| Compound | Space group | Case | Functional | Modulus of elasticity in shear [GPa] | E-modulus [GPa] | observed |
|---|---|---|---|---|---|---|
| cubic AlTi3N4 (aluminum titanium nitride) | Pm-3m, no. 221 | - | r²SCAN | 200 | 487 | - |
| orthorhombic AgCrVO3F3 | P212121, no. 19 | - | r²SCAN+U | 23 | 61 | - |
| Li4CuAgSb2 | P-4m2 | - | r²SCAN | 31 | 78 | - |
| tetragonal BaPb3O (barium lead oxide) | P4/nmm, no. 129 | - | r²SCAN | 8 | 22 | - |
| cubic K-Zn compound KZn13 | Fm-3c, no. 226 | - | r²SCAN | 62 | 146 | - |
| G-type Nd2Si2O7 | P21/c | - | r²SCAN | 31 | 85 | Nd2Si2O7 (type A, P41): Young's modulus 153 GPa (ceramic, 300 K, nanoindentation) |
| tetragonal Cs2PdSe16 (cesium palladium selenide) | P-4b2, no. 117 | - | r²SCAN+rVV10 | 10 | 25 | - |
| tetragonal KBa4Be2Ti2B6O18ICl2 | P42nm, no. 102 | - | r²SCAN | 32.3 | 80.8 | - |
| rhombohedral Ga2GeSi5As2 | R-3m, no. 166 | - | PBEsol | 51 | 126 | - |
| SrZn5 | P6/mmm | - | r²SCAN | 37 | 92 | - |
| tetragonal SiTe2 | I-42d, no. 122 | - | r²SCAN | 11 | 28 | - |
| rhombohedral Mg3H4O | R-3m, no. 166 | - | r²SCAN+rVV10 | 31 | 73 | - |
| monoclinic Rb7NbBi2Sb2 (rubidium niobium bismuth antimonide) | P21, no. 4 | - | r²SCAN+rVV10 | 6 | 15 | - |
| monoclinic LiNiO2 (lithium nickel oxide) | P21/m, no. 11 | - | r²SCAN+U | 87 | 215 | - |
| monoclinic Co3AlO6 (cobalt aluminum oxide) | Pc, no. 7 | - | r²SCAN | 167 | 417 | - |
| trigonal Ti3C2Se | P-3m1, no. 164 | - | PBEsol | 132 | 324 | - |
| CaFe3Ti4O12 | R3 | - | r²SCAN+U | 106 | 272 | - |
| tetragonal Os-Ir-Al compound OsIr3Al4 | P4/mmm, no. 123 | - | r²SCAN | 148 | 371 | - |
| Re3Ru2OsB9 | P3m1 | - | r²SCAN | 246 | 596 | - |
| monoclinic Te7Se2 | P2/c, no. 13 | - | r²SCAN | 7 | 16 | - |
| orthorhombic Ni-Rh-Ir compound Ni2RhIr2 | Immm, no. 71 | - | r²SCAN | 137 | 351 | - |
| CsCl-type VMn | - | spin-paired calculation | r²SCAN | 138 | 353 | - |
| orthorhombic La2NiGe6 (lanthanum nickel germanide) | Cmce, no. 64 | - | r²SCAN | 62 | 151 | - |
| orthorhombic LiSi2As3 | Cmc21, no. 36 | - | LDA | 28 | 73 | - |
| Zr2CoNiGeSb | R3m | - | r²SCAN | 86 | 215 | - |
| monoclinic WAs2 (tungsten arsenide) | C2/m, no. 12 | - | r²SCAN | 95 | 238 | - |
| monoclinic VO2 (vanadium oxide) | C2/m, no. 12 | - | r²SCAN | 74 | 196 | - |
| monoclinic FeAsSe | P21/c, no. 14 | - | r²SCAN | 112 | 263 | - |
| Ca2AgO3 | P-1 | - | r²SCAN | 53 | 136 | - |
| trigonal Sr9Y2O12 (strontium yttrium oxide) | P-3m1, no. 164 | - | r²SCAN+rVV10 | 60 | 151 | - |
| Ta4C3N | Pm-3m | - | r²SCAN | 213 | 530 | - |
| Pt5SiSb | P4/mmm | - | r²SCAN | 26 | 76 | - |